Relaxed structures from a DFT study of interstitial Zn in CdTe (F-43m)

They can include metastable forms and reference structures, such as a clean host or a free molecule. Learned potentials proposed many of the starting structures, and made any amorphous part.

A periodic cell (Cd27Te27Zn, charge +2), relaxed in r2SCAN+rVV10 with forces of up to 0.14 eV/Å left:
55
Lattice="9.7754 0 -9.7754 0 9.7754 -9.7754 9.7754 9.7754 0" pbc="T T T"
Te 14.681 14.637 -17.967
Te 11.404 11.397 -17.931
Te 17.931 17.926 -17.929
Cd 9.779 6.551 -16.307
Cd 6.565 9.783 -16.314
Cd 16.286 13.037 -16.294
Cd 13.187 16.18 -16.205
Te 11.424 8.144 -14.676
Te 14.683 11.357 -14.682
Te 8.088 11.484 -14.681
Te 17.958 14.639 -14.694
Te 11.373 14.673 -14.677
Te 14.662 17.984 -14.663
Cd 9.792 9.877 -13.246
Cd 13.188 13.156 -13.188
Cd 16.209 16.182 -13.182
Cd 13.03 6.553 -13.014
Te 11.422 4.858 -11.434
Te 14.7 8.131 -11.413
Te 8.173 8.159 -11.409
Te 4.895 11.41 -11.424
Te 11.411 11.399 -11.367
Te 17.928 11.397 -11.406
Te 8.166 14.676 -11.416
Te 14.67 14.676 -11.372
Te 11.408 17.934 -11.406
Zn 10.282 9.26 -10.308
Cd 9.737 6.283 -9.751
Cd 3.239 6.564 -9.772
Cd 6.469 9.822 -9.755
Cd 3.252 13.01 -9.784
Cd 16.314 13.015 -9.792
Cd 6.556 16.303 -9.772
Cd 13.277 9.835 -9.746
Cd 9.741 13.121 -9.715
Te 4.894 8.145 -8.16
Te 11.395 8.15 -8.196
Te 8.153 11.398 -8.157
Te 8.072 4.863 -8.085
Te 14.695 11.477 -8.065
Te 11.422 14.688 -8.139
Cd 9.791 3.252 -6.551
Cd 3.259 9.782 -6.553
Cd 3.24 3.33 -6.471
Cd 6.484 6.573 -6.476
Cd 9.76 9.818 -6.482
Te 4.874 4.928 -4.863
Te 8.167 8.145 -4.896
Te 11.415 11.407 -4.902
Cd 6.557 9.777 -3.257
Cd 9.775 13.01 -3.262
Cd 3.227 0.041 -3.232
Cd 6.485 3.331 -3.227
Cd 9.782 6.564 -3.239
Cd 0.005 0.011 -0.005

A periodic cell (Cd27Te27Zn), relaxed in r2SCAN+rVV10 with forces of up to 0.13 eV/Å left:
55
Lattice="9.7754 0 -9.7754 0 9.7754 -9.7754 9.7754 9.7754 0" pbc="T T T"
Te 11.415 11.382 -17.941
Te 14.669 14.64 -17.942
Te 17.912 17.932 -17.943
Cd 9.776 6.563 -16.304
Cd 9.774 12.967 -16.282
Cd 13.034 16.241 -16.287
Te 11.405 8.17 -14.668
Te 14.666 11.441 -14.681
Te 17.927 14.688 -14.68
Te 14.641 17.904 -14.682
Te 8.125 11.367 -14.648
Te 11.453 14.545 -14.605
Cd 6.53 6.552 -13.047
Cd 13.032 6.562 -13.032
Cd 9.792 9.79 -13.006
Cd 16.207 9.872 -12.96
Cd 13.098 12.985 -12.952
Te 11.411 4.884 -11.423
Te 8.161 8.137 -11.392
Te 14.66 8.164 -11.4
Te 4.88 11.373 -11.411
Te 11.389 11.422 -11.378
Te 17.931 11.443 -11.403
Te 8.13 14.663 -11.42
Te 14.671 14.718 -11.396
Te 11.371 17.907 -11.442
Cd 9.777 6.493 -9.766
Cd 16.283 6.532 -9.785
Cd 3.232 6.554 -9.779
Cd 6.527 9.781 -9.771
Cd 13.093 9.835 -9.822
Cd 16.239 13.011 -9.801
Cd 9.759 13.069 -9.764
Te 8.109 4.82 -8.161
Te 11.498 8.157 -8.226
Te 4.889 8.144 -8.149
Te 8.166 11.381 -8.139
Te 14.649 11.427 -8.118
Te 11.396 14.68 -8.143
Cd 3.225 3.276 -6.494
Cd 6.496 6.513 -6.505
Cd 9.779 9.697 -6.536
Cd 3.284 9.794 -6.512
Cd 16.274 9.773 -6.532
Cd 6.549 13.048 -6.528
Zn 9.83 6.602 -6.443
Te 4.87 4.882 -4.87
Te 11.371 11.371 -4.908
Te 8.016 8.23 -4.809
Cd 6.503 3.25 -3.252
Cd 9.743 6.515 -3.318
Cd 13.018 9.774 -3.272
Cd 9.773 13.056 -3.286
Cd 3.258 3.257 -0.023
Cd 9.769 9.79 -0.028

A periodic cell (Cd27Te27Zn), relaxed in r2SCAN+rVV10:
55
Lattice="9.7754 0 -9.7754 0 9.7754 -9.7754 9.7754 9.7754 0" pbc="T T T"
Te 14.716 14.634 -17.95
Te 11.424 11.426 -17.95
Te 17.946 17.944 -17.946
Cd 13.054 9.83 -16.294
Cd 13.101 16.276 -16.318
Te 11.435 8.165 -14.681
Te 8.161 11.406 -14.68
Te 14.64 11.488 -14.683
Te 11.403 14.665 -14.664
Te 17.956 14.673 -14.693
Te 14.692 17.924 -14.693
Cd 6.566 6.547 -13.06
Cd 9.811 9.804 -13.05
Cd 13.025 13.077 -13.014
Cd 16.161 9.925 -12.933
Te 11.444 4.861 -11.452
Te 8.196 8.149 -11.417
Te 14.683 8.13 -11.416
Te 4.923 11.385 -11.438
Te 11.415 11.427 -11.416
Te 17.936 11.469 -11.411
Te 8.167 14.655 -11.413
Te 14.65 14.749 -11.435
Te 11.392 17.955 -11.44
Cd 13.128 9.832 -9.869
Cd 9.777 0.053 -9.802
Cd 9.823 6.495 -9.822
Cd 3.25 6.589 -9.785
Cd 6.558 9.786 -9.792
Cd 3.305 13.034 -9.812
Cd 9.799 13.046 -9.766
Cd 16.221 13.05 -9.839
Cd 6.552 16.312 -9.786
Te 11.548 8.165 -8.285
Te 8.095 4.863 -8.208
Te 4.898 8.182 -8.153
Te 14.671 11.429 -8.154
Te 11.421 14.689 -8.162
Te 8.207 11.35 -8.141
Cd 6.534 0.03 -6.551
Cd 9.767 3.263 -6.556
Cd 6.503 6.549 -6.511
Cd 0.025 6.56 -6.534
Zn 9.72 6.755 -6.536
Cd 9.784 9.645 -6.531
Cd 6.58 13.023 -6.538
Cd 13.015 13.036 -6.533
Te 4.89 4.869 -4.91
Te 11.392 11.346 -4.946
Te 7.963 8.256 -4.757
Cd 3.278 0.014 -3.293
Cd 6.54 3.28 -3.276
Cd 3.287 6.538 -3.286
Cd 9.727 6.579 -3.276
Cd 9.806 13.029 -3.313

A periodic cell (Cd27Te27Zn, charge +1, atomic moments summing to 0.6 μB), relaxed in r2SCAN+rVV10:
55
Lattice="9.7754 0 -9.7754 0 9.7754 -9.7754 9.7754 9.7754 0" pbc="T T T"
Te 14.691 14.658 -17.961
Te 17.952 17.899 -17.959
Te 11.44 11.356 -17.925
Cd 12.921 9.627 -16.183
Te 14.665 11.336 -14.698
Te 8.166 11.378 -14.711
Te 11.445 14.633 -14.7
Te 17.936 14.624 -14.676
Te 14.694 17.903 -14.711
Te 11.337 8.025 -14.616
Cd 13.049 13.021 -13.052
Cd 9.813 16.259 -13.072
Cd 16.281 16.272 -13.074
Cd 9.774 9.794 -13.048
Te 8.162 8.099 -11.454
Te 4.908 11.398 -11.471
Te 11.439 17.89 -11.457
Te 11.39 4.864 -11.439
Te 14.695 8.117 -11.436
Te 11.444 11.364 -11.436
Te 17.95 11.369 -11.432
Te 8.186 14.626 -11.443
Te 14.691 14.628 -11.432
Cd 6.612 9.789 -9.878
Cd 9.785 6.514 -9.784
Cd 13.079 9.755 -9.804
Cd 9.84 13.028 -9.823
Cd 16.323 13.01 -9.806
Cd 6.577 16.283 -9.832
Cd 13.057 16.278 -9.825
Cd 9.815 19.508 -9.828
Te 8.164 4.861 -8.182
Te 11.438 8.121 -8.19
Te 4.901 8.162 -8.175
Te 8.198 11.386 -8.175
Te 14.692 11.378 -8.185
Te 11.446 14.64 -8.181
Zn 4.808 11.249 -8.092
Cd 16.319 9.763 -6.567
Cd 13.07 13.01 -6.557
Cd 9.764 16.234 -6.584
Cd 9.788 3.265 -6.528
Cd 6.555 6.51 -6.549
Cd 13.049 6.519 -6.541
Cd 9.825 9.74 -6.545
Cd 6.558 13.04 -6.534
Te 4.908 4.875 -4.941
Te 8.193 8.11 -4.927
Te 11.432 11.384 -4.931
Cd 6.559 3.275 -3.327
Cd 3.31 6.472 -3.258
Cd 6.577 9.725 -3.286
Cd 13.052 9.749 -3.316
Cd 9.798 12.985 -3.294
Cd 3.26 3.287 -0.066

A periodic cell (Cd27Te27Zn, charge +1, atomic moments summing to 0.6 μB), relaxed in r2SCAN+rVV10:
55
Lattice="9.7754 0 -9.7754 0 9.7754 -9.7754 9.7754 9.7754 0" pbc="T T T"
Te 14.656 14.675 -17.963
Te 11.48 11.398 -17.894
Te 17.949 17.934 -17.932
Cd 9.809 13.08 -16.257
Cd 12.916 9.608 -16.104
Te 8.166 11.405 -14.688
Te 14.641 11.35 -14.658
Te 17.848 14.618 -14.68
Te 11.445 14.678 -14.651
Te 14.68 17.934 -14.686
Te 11.268 8.036 -14.577
Cd 9.714 9.8 -12.981
Cd 13.037 13.039 -13.019
Cd 9.787 16.295 -13.029
Cd 16.244 16.284 -13.043
Te 11.296 4.919 -11.457
Te 8.079 8.135 -11.397
Te 14.662 8.13 -11.409
Te 4.886 11.433 -11.437
Te 11.419 11.383 -11.418
Te 17.935 11.382 -11.386
Te 14.668 14.642 -11.387
Te 8.167 14.655 -11.41
Te 11.438 17.911 -11.421
Cd 12.985 3.382 -9.907
Cd 6.529 3.251 -9.765
Cd 3.262 6.517 -9.777
Cd 0.063 9.767 -9.788
Cd 6.523 9.813 -9.769
Cd 13.05 9.781 -9.782
Cd 9.827 13.051 -9.806
Cd 9.729 6.559 -9.749
Te 11.42 8.134 -8.167
Te 8.212 11.395 -8.16
Te 14.667 11.394 -8.156
Te 8.154 4.869 -8.137
Te 4.867 8.151 -8.101
Zn 4.613 11.329 -8.111
Te 11.416 14.658 -8.145
Cd 6.507 12.997 -6.571
Cd 6.534 0.018 -6.539
Cd 3.272 3.257 -6.53
Cd 6.551 6.508 -6.49
Cd 13.041 6.547 -6.518
Cd 9.82 9.758 -6.514
Cd 9.71 16.224 -6.548
Te 4.882 4.885 -4.897
Te 8.174 8.142 -4.89
Te 11.412 11.409 -4.898
Cd 6.559 3.292 -3.301
Cd 13.036 9.78 -3.286
Cd 9.726 12.998 -3.301
Cd 3.272 6.498 -3.241
Cd 6.552 9.745 -3.238
Cd 6.563 6.548 -0.022

A periodic cell (Cd27Te27Zn, charge +1, atomic moments summing to 0.6 μB), relaxed in r2SCAN+rVV10:
55
Lattice="9.7754 0 -9.7754 0 9.7754 -9.7754 9.7754 9.7754 0" pbc="T T T"
Te 11.398 11.41 -17.912
Te 14.65 14.667 -17.916
Te 17.909 17.925 -17.887
Zn 13.022 13.059 -16.249
Te 14.655 11.402 -14.665
Te 11.38 8.136 -14.642
Te 8.119 11.392 -14.637
Te 11.387 14.666 -14.649
Te 17.92 14.686 -14.642
Te 14.662 17.933 -14.635
Cd 6.513 6.539 -13.017
Cd 13.036 6.522 -13.035
Cd 16.322 9.742 -12.964
Cd 9.755 9.777 -13.019
Cd 13.02 13.043 -12.93
Te 11.377 4.908 -11.414
Te 8.137 8.145 -11.393
Te 14.631 8.149 -11.389
Te 4.895 11.401 -11.415
Te 11.378 11.389 -11.39
Te 17.91 11.45 -11.391
Te 8.136 14.667 -11.39
Te 14.665 14.68 -11.391
Te 11.416 17.935 -11.387
Cd 3.248 6.523 -9.757
Cd 9.761 6.527 -9.766
Cd 19.489 9.742 -9.798
Cd 6.514 9.793 -9.776
Cd 13.018 9.792 -9.752
Cd 9.776 13.057 -9.767
Cd 6.486 3.274 -9.747
Te 4.899 8.138 -8.158
Te 8.15 11.399 -8.157
Te 8.118 4.905 -8.148
Te 11.369 8.158 -8.148
Te 14.646 11.401 -8.138
Te 11.398 14.663 -8.143
Cd 6.491 0.022 -6.505
Cd 3.252 3.273 -6.517
Cd 9.665 3.27 -6.5
Cd 0.005 6.517 -6.516
Cd 6.5 6.529 -6.494
Cd 13.023 6.621 -6.507
Cd 3.249 9.685 -6.514
Cd 9.766 9.802 -6.5
Cd 6.604 13.058 -6.52
Te 4.875 4.886 -4.887
Te 8.133 8.157 -4.889
Te 11.398 11.412 -4.891
Cd 3.242 0.031 -3.256
Cd 0.004 3.271 -3.268
Cd 6.507 3.293 -3.254
Cd 9.719 6.578 -3.19
Cd 3.255 3.28 -0.088
Cd 6.552 6.571 -0.027

A periodic cell (Cd27Te27Zn, charge +2), relaxed in HSE06:
55
Lattice="9.7754 0 -9.7754 0 9.7754 -9.7754 9.7754 9.7754 0" pbc="T T T"
Te 11.428 11.411 -17.902
Te 14.664 14.639 -17.928
Te 17.901 17.894 -17.908
Cd 9.782 6.53 -16.262
Cd 13.02 9.755 -16.26
Cd 16.286 13.034 -16.292
Te 14.667 11.386 -14.678
Te 17.923 14.641 -14.679
Te 11.4 8.133 -14.649
Te 8.149 11.413 -14.61
Te 11.433 14.71 -14.601
Te 14.607 17.878 -14.614
Cd 9.786 3.29 -13.032
Cd 6.654 6.53 -13.032
Cd 13.027 6.514 -13.03
Cd 9.794 9.755 -13.021
Cd 16.252 9.761 -13.025
Cd 13.02 12.887 -13.022
Zn 13.01 16.335 -13.017
Te 11.399 4.883 -11.405
Te 14.647 8.13 -11.405
Te 8.151 8.164 -11.373
Te 4.914 11.423 -11.37
Te 11.373 11.383 -11.37
Te 17.89 11.418 -11.438
Te 8.128 14.652 -11.366
Te 14.597 14.712 -11.446
Te 11.438 17.894 -11.429
Cd 13.026 3.284 -9.794
Cd 9.796 6.524 -9.796
Cd 16.254 6.525 -9.778
Cd 13.03 9.751 -9.79
Cd 9.772 13.045 -9.754
Cd 9.639 0.143 -9.651
Cd 6.577 3.212 -9.688
Cd 6.535 9.802 -9.749
Cd 3.251 6.546 -9.609
Te 11.367 8.168 -8.154
Te 8.134 4.934 -8.137
Te 4.913 8.176 -8.117
Te 8.145 11.418 -8.135
Te 14.611 11.413 -8.149
Te 11.381 14.653 -8.118
Cd 13.022 6.531 -6.656
Cd 6.608 0.136 -6.605
Cd 9.686 3.208 -6.582
Cd 3.246 3.293 -6.482
Cd 6.489 6.533 -6.472
Cd 9.758 9.803 -6.518
Te 4.882 4.886 -4.875
Te 8.125 8.175 -4.898
Te 11.377 11.419 -4.899
Cd 3.26 0.166 -3.243
Cd 6.499 3.301 -3.239
Cd 9.618 6.545 -3.234

A periodic cell (Cd27Te27Zn, charge +1, net moment 1 μB), relaxed in HSE06:
55
Lattice="9.7754 0 -9.7754 0 9.7754 -9.7754 9.7754 9.7754 0" pbc="T T T"
Te 11.411 11.412 -17.912
Te 14.663 14.649 -17.926
Te 17.905 17.929 -17.909
Cd 9.762 6.548 -16.279
Cd 13.007 9.776 -16.272
Cd 16.28 13.04 -16.285
Te 14.661 11.389 -14.67
Te 17.921 14.65 -14.675
Te 14.651 17.909 -14.656
Te 11.396 8.139 -14.649
Te 8.14 11.411 -14.63
Te 11.393 14.663 -14.646
Cd 9.771 3.278 -13.025
Cd 6.602 6.524 -13.028
Cd 13.027 6.521 -13.026
Cd 9.779 9.776 -13.032
Cd 16.265 9.783 -13.008
Cd 13.021 12.946 -13.025
Zn 13.018 16.345 -13.017
Te 11.396 4.886 -11.404
Te 14.647 8.139 -11.398
Te 8.148 8.161 -11.385
Te 4.903 11.415 -11.377
Te 11.382 11.388 -11.38
Te 17.901 11.419 -11.414
Te 8.128 14.661 -11.366
Te 14.641 14.665 -11.406
Te 11.393 17.922 -11.392
Cd 13.02 3.276 -9.779
Cd 9.786 6.526 -9.784
Cd 16.273 6.547 -9.759
Cd 6.529 9.796 -9.752
Cd 13.037 9.775 -9.774
Cd 9.778 13.049 -9.759
Cd 9.707 0.065 -9.721
Cd 6.545 3.234 -9.718
Cd 3.254 6.537 -9.669
Te 8.135 4.932 -8.138
Te 4.896 8.172 -8.122
Te 11.381 8.163 -8.148
Te 8.143 11.42 -8.134
Te 14.63 11.412 -8.139
Te 11.382 14.663 -8.12
Cd 9.715 3.228 -6.554
Cd 13.022 6.523 -6.6
Cd 6.548 0.065 -6.549
Cd 3.253 3.283 -6.496
Cd 6.497 6.533 -6.484
Cd 9.762 9.799 -6.513
Te 4.88 4.888 -4.873
Te 8.125 8.175 -4.886
Te 11.384 11.414 -4.89
Cd 3.258 0.1 -3.244
Cd 6.512 3.289 -3.242
Cd 9.671 6.535 -3.241

A periodic cell (Cd27Te27Zn), relaxed in HSE06:
55
Lattice="9.7754 0 -9.7754 0 9.7754 -9.7754 9.7754 9.7754 0" pbc="T T T"
Te 14.693 14.674 -17.986
Te 11.406 11.433 -17.902
Te 17.921 17.947 -17.915
Cd 13.014 9.783 -16.282
Cd 13.032 16.301 -16.28
Zn 14.635 14.609 -14.652
Te 17.987 14.665 -14.694
Te 14.64 18.016 -14.657
Te 11.391 8.164 -14.644
Te 8.133 11.419 -14.648
Te 14.659 11.358 -14.645
Te 11.329 14.668 -14.609
Cd 9.786 3.286 -13.018
Cd 13.02 6.545 -13.016
Cd 9.727 9.772 -13.023
Cd 16.298 9.783 -12.995
Cd 12.972 12.991 -12.962
Cd 16.251 16.28 -13.047
Te 11.389 4.914 -11.387
Te 8.103 8.121 -11.411
Te 14.643 8.166 -11.389
Te 4.881 11.423 -11.394
Te 11.35 11.36 -11.361
Te 17.912 11.435 -11.392
Te 8.133 14.666 -11.398
Te 11.389 17.948 -11.38
Te 14.608 14.656 -11.312
Cd 9.769 0.052 -9.755
Cd 13.024 3.287 -9.781
Cd 9.748 6.543 -9.761
Cd 16.314 6.567 -9.802
Cd 6.492 9.776 -9.785
Cd 9.761 13.062 -9.759
Cd 6.509 3.276 -9.738
Cd 3.224 6.559 -9.725
Cd 13.019 9.781 -9.732
Te 8.16 11.363 -8.167
Te 8.136 4.901 -8.126
Te 11.387 8.135 -8.123
Te 4.88 8.159 -8.126
Te 14.645 11.415 -8.131
Te 11.398 14.661 -8.13
Cd 6.559 13.009 -6.556
Cd 6.519 0.045 -6.515
Cd 3.261 3.283 -6.494
Cd 9.759 3.277 -6.499
Cd 6.512 6.541 -6.499
Cd 0.029 6.559 -6.531
Cd 9.781 9.786 -6.487
Te 4.874 4.911 -4.872
Te 8.132 8.162 -4.87
Te 11.394 11.424 -4.878
Cd 6.5 3.284 -3.255
Cd 3.232 0.054 -3.229
Cd 9.738 6.563 -3.216

A periodic cell (Cd27Te27Zn, charge +2), relaxed in DD-RSH-CAM:
55
Lattice="9.7754 0 -9.7754 0 9.7754 -9.7754 9.7754 9.7754 0" pbc="T T T"
Te 11.428 11.411 -17.902
Te 14.665 14.638 -17.928
Te 17.901 17.895 -17.908
Cd 9.782 6.53 -16.263
Cd 13.02 9.755 -16.261
Cd 16.287 13.033 -16.292
Te 14.667 11.386 -14.679
Te 17.923 14.64 -14.68
Te 11.4 8.134 -14.649
Te 8.15 11.413 -14.61
Te 11.428 14.706 -14.606
Te 14.612 17.885 -14.619
Cd 9.786 3.288 -13.032
Cd 6.657 6.529 -13.032
Cd 13.027 6.513 -13.03
Cd 9.794 9.755 -13.021
Cd 16.252 9.761 -13.025
Cd 13.019 12.885 -13.022
Zn 13.01 16.334 -13.017
Te 11.399 4.883 -11.405
Te 14.647 8.13 -11.405
Te 8.152 8.166 -11.372
Te 4.916 11.424 -11.368
Te 11.372 11.383 -11.368
Te 17.89 11.418 -11.437
Te 8.127 14.651 -11.364
Te 14.602 14.709 -11.44
Te 11.433 17.901 -11.423
Cd 13.025 3.282 -9.793
Cd 9.795 6.523 -9.795
Cd 16.255 6.525 -9.778
Cd 13.03 9.751 -9.79
Cd 9.771 13.044 -9.754
Cd 9.643 0.138 -9.656
Cd 6.574 3.214 -9.69
Cd 6.536 9.802 -9.748
Cd 3.251 6.546 -9.606
Te 11.365 8.169 -8.155
Te 8.134 4.934 -8.137
Te 4.915 8.178 -8.116
Te 8.145 11.42 -8.135
Te 14.611 11.413 -8.149
Te 11.38 14.652 -8.117
Cd 13.022 6.53 -6.659
Cd 6.604 0.132 -6.601
Cd 9.688 3.21 -6.58
Cd 3.247 3.292 -6.482
Cd 6.49 6.532 -6.473
Cd 9.757 9.803 -6.518
Te 4.882 4.886 -4.875
Te 8.124 8.177 -4.899
Te 11.376 11.42 -4.9
Cd 3.26 0.17 -3.243
Cd 6.5 3.301 -3.239
Cd 9.615 6.545 -3.234

A periodic cell (Cd27Te27Zn, charge +1, net moment 1 μB), relaxed in DD-RSH-CAM:
55
Lattice="9.7754 0 -9.7754 0 9.7754 -9.7754 9.7754 9.7754 0" pbc="T T T"
Te 11.412 11.414 -17.912
Te 14.665 14.65 -17.928
Te 17.906 17.927 -17.909
Cd 9.765 6.546 -16.279
Cd 13.009 9.777 -16.274
Cd 16.283 13.04 -16.287
Te 11.397 8.14 -14.65
Te 14.664 11.389 -14.671
Te 11.383 14.654 -14.654
Te 17.923 14.651 -14.675
Te 14.661 17.919 -14.667
Te 8.139 11.416 -14.63
Cd 9.773 3.278 -13.024
Cd 6.609 6.525 -13.026
Cd 13.026 6.522 -13.026
Cd 9.777 9.778 -13.033
Cd 16.269 9.782 -13.009
Cd 13.021 12.938 -13.025
Zn 13.02 16.342 -13.017
Te 11.398 4.887 -11.403
Te 14.648 8.14 -11.399
Te 8.149 8.164 -11.382
Te 4.9 11.416 -11.38
Te 11.379 11.389 -11.377
Te 17.903 11.42 -11.413
Te 8.125 14.658 -11.37
Te 14.651 14.655 -11.395
Te 11.382 17.929 -11.382
Cd 13.021 3.276 -9.779
Cd 9.785 6.526 -9.783
Cd 16.276 6.545 -9.762
Cd 6.525 9.796 -9.754
Cd 13.037 9.777 -9.772
Cd 9.774 13.048 -9.758
Cd 9.705 0.069 -9.716
Cd 6.553 3.229 -9.712
Cd 3.253 6.535 -9.662
Te 8.134 4.932 -8.136
Te 4.896 8.17 -8.121
Te 11.379 8.165 -8.149
Te 8.144 11.415 -8.136
Te 14.631 11.417 -8.137
Te 11.383 14.661 -8.119
Cd 6.554 0.07 -6.553
Cd 9.71 3.224 -6.56
Cd 13.021 6.523 -6.607
Cd 3.253 3.284 -6.494
Cd 6.495 6.533 -6.485
Cd 9.763 9.797 -6.511
Te 4.88 4.889 -4.872
Te 8.123 8.173 -4.888
Te 11.386 11.416 -4.889
Cd 3.257 0.105 -3.245
Cd 6.507 3.287 -3.243
Cd 9.662 6.534 -3.243

A periodic cell (Cd27Te27Zn), relaxed in DD-RSH-CAM:
55
Lattice="9.7754 0 -9.7754 0 9.7754 -9.7754 9.7754 9.7754 0" pbc="T T T"
Te 14.695 14.675 -17.985
Te 11.407 11.434 -17.902
Te 17.921 17.947 -17.915
Cd 13.014 9.782 -16.282
Zn 14.635 14.608 -14.652
Te 17.986 14.665 -14.696
Te 14.639 18.017 -14.657
Te 11.391 8.165 -14.643
Te 8.133 11.42 -14.648
Te 14.66 11.36 -14.645
Te 11.331 14.669 -14.606
Cd 9.787 3.286 -13.018
Cd 13.02 6.545 -13.016
Cd 9.726 9.771 -13.024
Cd 16.298 9.782 -12.994
Cd 12.965 12.982 -12.954
Cd 16.256 16.285 -13.043
Te 11.389 4.915 -11.386
Te 8.106 8.124 -11.408
Te 14.642 8.167 -11.389
Te 4.882 11.424 -11.394
Te 11.344 11.354 -11.354
Te 17.912 11.436 -11.392
Te 8.133 14.665 -11.399
Te 11.389 17.949 -11.379
Te 14.606 14.656 -11.313
Cd 9.769 0.052 -9.755
Cd 13.024 3.286 -9.781
Cd 9.747 6.542 -9.761
Cd 6.491 9.775 -9.786
Cd 9.761 13.063 -9.759
Cd 6.509 3.276 -9.737
Cd 3.223 6.559 -9.723
Cd 13.02 9.78 -9.731
Te 8.166 11.357 -8.173
Te 8.136 4.902 -8.126
Te 11.383 8.139 -8.126
Te 4.881 8.16 -8.125
Te 14.645 11.416 -8.131
Te 11.399 14.66 -8.129
Cd 6.566 13.001 -6.564
Cd 6.519 0.045 -6.516
Cd 3.261 3.282 -6.494
Cd 9.759 3.277 -6.499
Cd 6.512 6.541 -6.5
Cd 13.026 6.531 -6.51
Cd 0.03 6.559 -6.532
Cd 9.781 9.786 -6.485
Te 4.874 4.912 -4.872
Te 8.132 8.162 -4.871
Te 11.394 11.425 -4.879
Cd 6.5 3.284 -3.256
Cd 3.231 0.054 -3.229
Cd 9.737 6.563 -3.215
Cd 6.539 6.568 -0.028

A periodic cell (Cd27Te27Zn, charge +1, net moment 1 μB), relaxed in HSE06:
55
Lattice="9.7754 0 -9.7754 0 9.7754 -9.7754 9.7754 9.7754 0" pbc="T T T"
Te 11.394 11.407 -17.916
Te 14.654 14.67 -17.921
Te 17.91 17.929 -17.889
Zn 13.021 13.058 -16.249
Te 14.658 11.399 -14.66
Te 11.382 8.137 -14.644
Te 8.121 11.394 -14.638
Te 11.381 14.667 -14.646
Te 17.922 14.685 -14.643
Te 14.66 17.936 -14.638
Cd 6.512 6.538 -13.018
Cd 13.035 6.522 -13.035
Cd 9.756 9.776 -13.019
Cd 13.019 13.043 -12.928
Te 11.379 4.908 -11.413
Te 8.136 8.146 -11.393
Te 14.632 8.149 -11.39
Te 4.893 11.403 -11.414
Te 11.379 11.39 -11.389
Te 17.911 11.447 -11.39
Te 8.135 14.667 -11.392
Te 14.664 14.679 -11.389
Te 11.416 17.935 -11.387
Cd 3.248 6.522 -9.756
Cd 9.761 6.527 -9.766
Cd 6.512 9.793 -9.775
Cd 13.02 9.791 -9.753
Cd 9.775 13.057 -9.767
Cd 6.488 3.273 -9.747
Te 4.897 8.139 -8.155
Te 8.149 11.401 -8.157
Te 8.12 4.905 -8.146
Te 11.372 8.158 -8.147
Te 14.646 11.403 -8.138
Te 11.399 14.663 -8.142
Cd 6.492 0.022 -6.506
Cd 3.252 3.273 -6.516
Cd 9.665 3.269 -6.501
Cd 0.005 6.518 -6.517
Cd 6.499 6.527 -6.494
Cd 13.022 6.62 -6.506
Cd 3.249 9.685 -6.514
Cd 9.767 9.802 -6.501
Cd 6.604 13.057 -6.519
Te 4.874 4.887 -4.887
Te 8.132 8.157 -4.891
Te 11.399 11.414 -4.89
Cd 3.241 0.03 -3.256
Cd 0.004 3.27 -3.267
Cd 6.506 3.292 -3.255
Cd 9.714 6.582 -3.186
Cd 6.552 9.736 -3.184
Cd 3.254 3.28 -0.088
Cd 6.557 6.576 -0.031
Cd 9.711 9.738 -0.027
